Computed values

Crystal; Space group; System; Method; Remark; Result; measured
monoclinic B6P3AsSb2; No. 8; -; r2SCAN; -; "theoretical largest energy gap near the Fermi level 0.743 eV; theoretical gap between the highest occupied and lowest unoccupied levels 0.743 eV"; -
monoclinic AgNCO; No. 11; P at the O position, 1-in-8 replacement; r2SCAN+D3(BJ); -; "theoretical largest energy gap near the Fermi level 0.848 eV; theoretical gap between the highest occupied and lowest unoccupied levels 0.177 eV"; -
tetragonal Tl6SBr4; No. 128; Cd at the Tl position (site 1 of 2), 1-in-24 replacement; r2SCAN+rVV10; -; "theoretical largest energy gap near the Fermi level 0.752 eV; theoretical gap between the highest occupied and lowest unoccupied levels 0.403 eV"; -
orthorhombic Al4GaP2Sb3; No. 44; neutral Ga on the Al site (next to 1 P and 3 Sb), 30 atoms per supercell; HSEsol; -; "theoretical largest energy gap near the Fermi level 1.302 eV; theoretical gap between the highest occupied and lowest unoccupied levels 1.302 eV"; -
In3Ga3P4As2; Pmm2; -; HSEsol; -; "theoretical largest energy gap near the Fermi level 1.179 eV; theoretical gap between the highest occupied and lowest unoccupied levels 1.179 eV"; -
monoclinic Si2CN4; No. 7; Pd at the Si position, 1-in-8 replacement; PBEsol; doubtful: it relaxed to a cell whose proportions differ from the given one's by over 8%; "theoretical largest energy gap near the Fermi level 2.033 eV; theoretical gap between the highest occupied and lowest unoccupied levels 0.295 eV"; -
monoclinic Ge8SSe6Te; No. 6; Ga at the Ge position (site 1 of 8), 1-in-16 replacement; vdW-DF-cx; -; "theoretical largest energy gap near the Fermi level 0.283 eV; theoretical gap between the highest occupied and lowest unoccupied levels 0.000 eV"; -
orthorhombic Si6C5Ge; No. 21; -; DD-r2SCANH; -; "theoretical largest energy gap near the Fermi level 1.020 eV; theoretical gap between the highest occupied and lowest unoccupied levels 1.020 eV"; -
tetragonal SnCd2Se4; No. 121; Au at the Cd position, 1-in-10 replacement; HSE06; -; "theoretical largest energy gap near the Fermi level 0.943 eV; total spin moment per cell 1 Bohr magnetons; largest local magnetic moment (spin contribution) 0.229 Bohr magnetons"; -
chalcopyrite magnesium silicon phosphide; No. 122; Mo at the Mg position, 10% Mo doping; r2SCAN; -; "theoretical largest energy gap near the Fermi level 0.766 eV; theoretical gap between the highest occupied and lowest unoccupied levels 0.593 eV"; undoped MgSiP2 (chalcopyrite, I-42d): band gap 2.03 eV (298 K, pseudodirect, E perpendicular to c, photoconductivity)
MgZn7S5Se3; Cm; -; HSE06; -; "theoretical largest energy gap near the Fermi level 2.944 eV; theoretical gap between the highest occupied and lowest unoccupied levels 2.944 eV"; -
wolframite-type scandium niobate; -; -; rSCAN; -; "theoretical largest energy gap near the Fermi level 4.092 eV; theoretical gap between the highest occupied and lowest unoccupied levels 4.092 eV"; band gap 4.8 eV (monoclinic wolframite-type, powder, UV-vis diffuse reflectance)